| crystal | space group | system | method | V/N [A^3/atom] | experiment |
|---|---|---|---|---|---|
| orthorhombic tridymite (SiO2) | C2221 | - | PBE+D3(BJ) | 14.6 | volume = 15.08 Å³/atom (diffraction) |
| HgZnS2 | P3m1, no. 156 | -1% uniaxial strain along [11-20] | Stillinger-Weber (force field) | 22.3 | - |